Calculated properties

When r-boron nitride (ε_[11-20] = -1%, uniaxial) is calculated with GFN1-xTB (tight binding), the total energy per atom referenced to zero strain is 2.264 meV per atom and the σ_uniaxial (tensile > 0) is -7.865 GPa. We ran PBEsol on Tl2Fr2IBr3 (space group Pm, monoclinic) and found that its effective mass of electrons is 0.40 m_e. We ran HSE06 on Sn2In2IBr5 (space group Cm, monoclinic) and found that its ρ_calc is 4.194 g/cm3, its mean distance to the closest neighbouring atom is 2.956 angstrom, its lattice parameter a is 14.59 angstrom, its b is 4.445 angstrom, its c is 12.84 angstrom and its angle β between the conventional lattice vectors a and c is 109.2 °. We ran PBEsol+U on NiLuAs (space group P6_3/mmc, hexagonal) (remark: doubtful) and found that its DOS near E_F (about ±0.2 eV) is 0.363 states/eV per atom. We ran PBEsol on NbCu2As2 (space group P-3m1, trigonal) and found that its DOS near E_F (about ±0.2 eV) is 0.642 states/eV per atom, its VRH shear modulus G is 38.03 GPa, its VRH Young's modulus is 104.5 GPa, its elastic stiffness c11 is 192.5 GPa, its elastic stiffness c12 is 98.34 GPa and its elastic stiffness c13 is 121.7 GPa. We ran r2SCAN+D3(BJ)-ATM on Nb2ScYO8 (space group I-4, tetragonal) (remark: doubtful) and found that its direction-averaged hole mass m_h (harmonic mean) is 2.004 m_e. We ran PBEsol+D3(BJ) on germylpotassium (space group P2_1/m, monoclinic) and found that its theoretical band-gap energy is 2.2 eV. When AuCsS (space group Cmcm, orthorhombic) is calculated with vdW-DF3-opt2, the enthalpy of formation is -0.9 eV/atom. When WMoO6 (space group P-1, triclinic) is calculated with HSE06, the effective mass of electrons is 0.67 m_e. When Ga3InPAs3 (space group Pmm2, orthorhombic) is calculated with PET-MAD-S 1.6 (machine-learned potential), the average volume per atom is 24 Å^3/atom. We ran r2SCAN+D3(BJ) on Al4Se3S3 (space group Cm, monoclinic) (ε_[001] = -0.5%, uniaxial) and found that its longest S–neighbour distance in the first coordination sphere is 2.370 angstrom and its average transverse strain is 0.117 %. We ran rVV10 on SrS2O6 (space group R3) and found that its average volume per atom is 19 Å^3/atom. When TiAl3-type Ga3Nb (ε_[001] = +1.6%, uniaxial) is calculated with r2SCAN+rVV10, the DOS near E_F (about ±0.2 eV) is 0.140 states/eV per atom, the total energy per atom referenced to zero strain is 3.034 meV per atom and the σ_uniaxial (tensile > 0) is 3.959 GPa. When BiSrBaF (space group P4/nmm, tetragonal) is calculated with HSE06 (remark: doubtful: it includes the strain energy of another functional's geometry), the enthalpy of formation is -2.1 eV/atom. When Ag2CdSiSe4 (space group I-42m) (-0.5% uniaxial strain along [001]) is calculated with r2SCAN, the frequency of the lowest Γ-point optical mode (negative values denote imaginary frequencies) is 26.95 cm⁻¹. When BiLiCa (space group I4/mmm, tetragonal) is calculated with OFR2, the average volume per atom is 27 Å^3/atom. When PtSnCa2O6 (space group C2/m, monoclinic) is calculated with r2SCAN, the direction-averaged hole mass m_h (harmonic mean) is 2.919 m_e, the VRH shear modulus G is 78.72 GPa, the VRH Young's modulus is 202.6 GPa, the maximum zone-centre phonon frequency ω_max of the modelled cell is 699.5 cm⁻¹, the mixing enthalpy with respect to Cmcm CaPtO3 and Cmcm CaSnO3 is 10.44 meV per atom and the ν_H is 0.287. When Hg3Zn2S5 (space group Imm2) is calculated with AM05 (remark: doubtful: it includes the strain energy of another functional's geometry), the enthalpy of formation is -0.4 eV/atom. When CrFeCoSi (space group F-43m) is calculated with r2SCAN, the theoretical band-gap energy is 0.0 eV. We ran r2SCAN+rVV10 on In2ZnNi6Sc3 (space group Immm, orthorhombic) and found that its enthalpy of formation is -0.4 eV/atom. When Ga2AlBP4 (space group P3m1) (+3% biaxial strain in the (10-10) plane) is calculated with r2SCAN, the theoretical E_g (direct) is 0.786 eV. When Au3Ba (space group R-3m, rhombohedral) is calculated with r2SCAN, the ρ(300 K) is 26 micro-ohm cm. When Al3GaN3As (space group P3m1, trigonal) ((0001) in-plane biaxial strain of -0.8%) is calculated with LDA, the DOS near E_F (about ±0.2 eV) is 0.159 states/eV per atom, the total energy per atom referenced to zero strain is 1.243 meV per atom and the average in-plane stress (σ_xx + σ_yy)/2 (tensile > 0) is -1.818 GPa. We ran r2SCAN+D3(BJ) on vacancy-ordered double perovskite rubidium hexachlorostannate(IV) (ε_[001] = -1%, uniaxial) and found that its theoretical E_g (direct) is 2.964 eV. When unstrained Rb2SnCl6 (Fm-3m) is measured, the optical gap is 4.42 eV (powder, diffuse reflectance).